| Formula | Symmetry | Functional | Remark | Result | observed |
|---|---|---|---|---|---|
| pyrochlore gadolinium hafnate | - | r2SCAN meta-GGA | - | largest atomic moment 6.86 μB; magnetisation 0.00 T; lead of parallel spins over the best other order -2 meV per magnetic atom | - |
| LiTi2VN4 | I-4m2 | r2SCAN meta-GGA | - | largest atomic moment 0.86 μB; magnetisation 0.00 T; size of the spin polarisation at Fermi level 0.00 % | - |
| CaCeFeMnO6 | P21 | r2SCAN meta-GGA | the magnetic order is undecided | largest atomic moment 3.77 μB; magnetisation 0.00 T; size of the spin polarisation at Fermi level 0.00 %; lead of parallel spins over the best other order -92.9 meV per magnetic atom | - |
| Sr3Fe2O5 | Cmmm | r²SCAN+U | - | largest atomic moment 3.37 μB; magnetisation 0.00 T; lead of parallel spins over the best other order -102 meV per magnetic atom | Sr3Fe2O5 (Immm): ordered moment = 2.76 μB (for Fe, at 1.4 K, by neutron diffraction, on a powder) |
| ClO6RuY | P2/m | r²SCAN+rVV10 | the magnetic order is undecided | largest atomic moment 0.33 μB; magnetisation 0.08 T; size of the spin polarisation at Fermi level 100 %; lead of parallel spins over the best other order 1 meV per magnetic atom | - |
| CoS6Ta2 | R-3m | r²SCAN+rVV10 | the magnetic order is undecided | largest atomic moment 0.09 μB; magnetisation 0.01 T; size of the spin polarisation at Fermi level 3 %; lead of parallel spins over the best other order 0.0 meV per magnetic atom | - |
| Co3MnSe4 | P4/nmm | r²SCAN+rVV10 | - | largest atomic moment 4.25 μB; magnetisation 0.00 T; size of the spin polarisation at Fermi level 0.00 %; lead of parallel spins over the best other order -65 meV per magnetic atom | - |
| Al9Ca4Mn3Y2 | P-3m1 | r2SCAN meta-GGA | - | largest atomic moment 3.98 μB; magnetisation 0.00 T; size of the spin polarisation at Fermi level 0.00 %; lead of parallel spins over the best other order -136 meV per magnetic atom | - |
| CrO4Zn2 | Fd-3m | r²SCAN+U | - | largest atomic moment 1.56 μB; magnetisation 0.00 T; lead of parallel spins over the best other order -2 meV per magnetic atom | - |
| Al3Se6Y | R-3m | r²SCAN+rVV10 | the magnetic order is undecided | largest atomic moment 0.11 μB; magnetisation 0.02 T; size of the spin polarisation at Fermi level 40 % | - |
| Ta3V | Pm-3n | r2SCAN meta-GGA | - | largest atomic moment 1.46 μB; magnetisation 0.00 T; size of the spin polarisation at Fermi level 0.00 %; lead of parallel spins over the best other order -69 meV per magnetic atom | - |
| Ga6MnRu | Pmn21 | r2SCAN meta-GGA | - | largest atomic moment 2.15 μB; magnetisation 0.00 T; lead of parallel spins over the best other order -55.3 meV per magnetic atom | - |